DFT results

At the PBEsol level, NaHgF₂ (#166) shows a density of electronic states g(E) within roughly 0.2 eV on either side of the Fermi level of 0.259 states/eV per atom, a Fermi velocity averaged over the Fermi surface of 3.627 10⁵ m/s, a second-order elastic constant C11 of 44.23 GPa, a second-order elastic constant C12 of 27.03 GPa, a second-order elastic constant C13 of 33.06 GPa and a second-order elastic constant C33 of 158.7 GPa.
At the GW (G₀W₀@PBE) level, KO₃Br (#160) (biaxial ε_∥ = +3.6%, (0001) plane) shows a calculated lowest direct bandgap of 6.418 eV.
At the PET-OMAD-S (machine-learned potential) level, TaW₂Ti (#47) (remark: without LO-TO splitting) shows a highest optical phonon frequency at Γ of 282 cm^-1.
According to PBEsol, Zr₂Ga (#140) (keeping the Zr₂Ni lattice) has an average nearest-neighbor distance of 2.694 Å and an average Ga-site bond length (10 nearest neighbors) of 2.721 Å.
According to PET-MAD-S 1.6 (machine-learned potential), Cu₃AsS₄ (#121) has a bulk elastic modulus of 80 GPa.
At the LDA level, Mg2GeO4 (Fd-3m) (+2.25% biaxial strain in the (001) plane) shows an average electron effective mass of 0.32 m_0.
When Hf (P63/mmc) at ambient pressure is measured, the volume is 22.38 Å³/atom (diffraction). According to MS2, hcp Hf (#194) (at p = 6 GPa) has a V/N of 21 Å^3/atom.
At the LDA level, PtGe (#194) shows a minimum optical phonon frequency ω_min at the Γ point (imaginary modes negative) of 57.12 cm^-1.
Measurements on V2AlC (P63/mmc) find a formation enthalpy of -188 kJ/mol, or -0.488 eV per atom (give or take 0.037, at 298 K, from a reaction's equilibrium temperature). According to PBEsol, 211 MAX phase V₂AlC has a formation enthalpy of -0.6 eV atom⁻¹.
At the PET-OMat-S+D3(BJ) (machine-learned potential) level, MoSeTe (#160) shows a second-order elastic constant C44 of 19.48 GPa and a VRH Poisson's ratio of 0.223.
At the PBEsol level, Ga₂AlAs₃ (#156) shows an arithmetic mean of the Voigt and Reuss shear moduli of 42.01 GPa, a Young's modulus E in the Hill approximation of 105.2 GPa, a VRH Poisson's ratio of 0.252, a Vickers hardness (empirical model) of 6.344 GPa and a longitudinal wave velocity of the polycrystalline aggregate of 5.164 km/s.
At the PET-OMAD-S (machine-learned potential) level, rock-salt CaS (#225) (at p = 1 GPa) shows an average κ_L at 300 K of 27.06 W/m-K and an average lattice thermal conductivity of the isotopically pure crystal at 300 K of 28.76 W/m-K.